First-principles data

Ga4NSbPAs (I-4) by WC -> calculated band gap 0.00 eV
η-Ti3N2 (R-3m), at 5 GPa by HSE (remark: without LO-TO splitting) -> highest zone-center phonon 588 cm⁻¹
GeSi7C8 (P-4m2) by GFN1-xTB (tight binding) -> electron effective mass 0.42 electron masses
ordered In0.25Al0.75N (Amm2), -2.4% uniaxial strain along [100], other dimensions held by GGA-PBEsol -> energy relative to the unstrained cell 7.424 meV/atom, uniaxial stress, positive in tension -8.557 GPa
KSrRhF6 (P312) by r²SCAN -> lowest optical phonon at the zone centre (negative if imaginary) -59.23 cm⁻¹, mean electronic relative permittivity 2.281, long-wavelength refractive index (mean over directions) 1.510, birefringence (extraordinary less ordinary index) -0.017
CdCN2 (R-3m), -1.5% uniaxial strain along [11-20] by r²SCAN -> volume 13.1 Å³ per atom; vs experiment: unstrained CdCN2 (R-3m): volume = 13.10 Å³/atom (diffraction)
ZnCd3SSe2Te (Cm) by HSE -> lattice constant a 14.26 Å, lattice constant b 4.270 Å, lattice constant c 7.457 Å, density 5.356 g/cm³, mean distance to the nearest neighbour 2.555 Å, β of the conventional cell 100.4 °
Ga2TaNbO8 (Cm) by GGA-PBEsol -> bulk modulus 185 GPa